Computed values

When LaAuAl3 (I4mm) is measured, the band gap is 0 eV (a metal, no gap). Within PBE, LaAuAl3 (space group I4mm) is found to have a calculated band-gap energy of 0.00 eV.
Within PBE0, ordered In0.5Ga0.25Al0.25Sb (space group P-4m2) (uniaxial strain ∥ [001]: +1%) is found to have a calculated band-gap energy of 1.30 eV.
AgLi3H8N4 (space group I-4) was studied in AM05, where its calculated band-gap energy equals 1.77 eV.
Within rev-vdW-DF2, PbSnSbCl (space group Amm2) is found to have a calculated band-gap energy of 0.00 eV.
Within LDA, CoPdCu (space group P3m1) is found to have a calculated band-gap energy of 0.00 eV.
Within optB88-vdW, Zn2SnSiO6 (space group R3) is found to have a calculated band-gap energy of 2.18 eV.
ordered W0.25Mo0.75Se2 (space group P-6m2) was studied in HSE06@PBE, where its calculated band-gap energy equals 1.17 eV.
Within GW (G₀W₀@PBE), LiC (space group Immm) ((001) biaxial strain, ε = +2.4%) is found to have a calculated band-gap energy of 5.67 eV.
Ge2BiGaS5 (space group P3m1) was studied in LDA (remark: doubtful: it relaxed to a cell whose proportions differ from the given one's by over 8%), where its calculated band-gap energy equals 0.00 eV.
SnSi3Ge4 (space group Pmm2) was studied in HSEsol, where its calculated band-gap energy equals 0.75 eV.
Ga5AlAs6 (space group Cm) ((001) biaxial strain, ε = -0.5%) was studied in HSE06@PBE, where its calculated band-gap energy equals 1.38 eV.
YInAlN3 (space group P4mm) was studied in PBE0 (remark: doubtful: the step to a band edge, which was taken from another method's bands, may not hold here), where its calculated band-gap energy equals 1.71 eV.